According to r2SCAN, Cr2NiPt6 (Fmmm) has a bulk modulus B_0 of 229 GPa.
According to r²SCAN shifted to the HSE06 gap, tetragonal Fr2NbOF5 (I4mm) has an ordinary index n_o at 589 nm (E ⊥ c) of 1.54 and a refractive index for 589 nm light polarised parallel to the c-axis of 1.63.
Measurements on TmBi2O4Cl (P4/mmm) find a volume of 16.29 Å³/atom (diffraction). According to r2SCAN, tetragonal TmBi2O4Cl (P4/mmm) has an atomic volume of 16.4 Å³/atom.
According to r2SCAN, orthorhombic TiNiPd2Pt2 (Pmc21) has an enthalpy of formation of -0.56 eV/atom.
At the r2SCAN level, tetragonal La2Mg2Rh4B (I4/mmm) shows a number of 5d electrons per lanthanum atom in filled states of 2.3, a lanthanum 5d band centre (filled states only, Fermi level at zero) of -2.98 eV, a number of 4f electrons per lanthanum atom in filled states of 0.2, a lanthanum 4f band centre (filled states only, Fermi level at zero) of -2.26 eV, a number of 4d electrons per rhodium atom in filled states of 8.4 and a rhodium 4d band centre (filled states only, Fermi level at zero) of -2.75 eV.
At the r²SCAN+rVV10 level, monoclinic LaBiS3 (P21/c) shows an atomic volume of 26.0 Å³/atom.
According to r2SCAN, orthorhombic Sc6CuGa5 (Cmmm) has an enthalpy of formation of -0.59 eV/atom.
According to r2SCAN, monoclinic K6H2ClF3 (C2/m) has a number of 2p electrons per fluorine atom in filled states of 5.8 and a centre of gravity of the occupied F 2p states with respect to the top of the valence band of -3.23 eV.
At the r2SCAN level, orthorhombic Ca4Ni5P5 (Cmcm) shows a net magnetization of 0.01 μB/atom.
At the r²SCAN+rVV10 level, orthorhombic BiInSn2Se5 (Cmc21) shows a modulus of the indium nuclear quadrupole coupling e²Qq/h of 122 MHz and a highest NQR transition frequency for In of 18.9 MHz.
At the HSE06 level, YAgMnCl6 (P-31c) shows a magnitude of the largest Mn magnetic moment within atomic spheres of 4.50 μ_B.
According to r2SCAN, rhombohedral La3Ni8Ag (R3m) has a La 5d contribution to N(E_F) in states per eV per La atom of 0.32, a La 4f contribution to N(E_F) in states per eV per La atom of 0.033, a Ni 3d contribution to N(E_F) in states per eV per Ni atom of 0.57 and an Ag 4d contribution to N(E_F) in states per eV per Ag atom of 0.024.
In experiments on RbCoCl3 (P63/mmc), the ordered moment is 3.19 μB (for Co, 1.5 K, neutron powder diffraction). According to r²SCAN+U+rVV10, hexagonal rubidium cobalt trichloride (RbCoCl3) (P63/mmc) has a maximum local spin magnetic moment μ_spin within a sphere of 2.66 μ_B and a total energy of the lowest non-AM ordering minus that of the lowest AM ordering of -0.7 meV per magnetic atom.
According to r2SCAN, monoclinic Cu5Au5In2 (C2/m) has a L* of 83, a CIELAB red-green coordinate a* of 5, a b* coordinate in CIELAB colour space of 6 and a C* value in CIELAB color space of 8.
According to r2SCAN, tetragonal Fe2CoAuN (P4/mmm) has a number of 2p electrons per nitrogen atom in filled states of 4.4 and a nitrogen 2p band centre (filled states only, Fermi level at zero) of -6.54 eV.
According to r2SCAN, monoclinic La2CuP2O (C2/m) has a single-crystal elastic constant C11 of 183 GPa, a single-crystal elastic constant C12 of 64.0 GPa, a single-crystal elastic constant C13 of 43.5 GPa, a single-crystal elastic constant C22 of 187 GPa, a single-crystal elastic constant C23 of 56.8 GPa and a single-crystal elastic constant C33 of 140 GPa.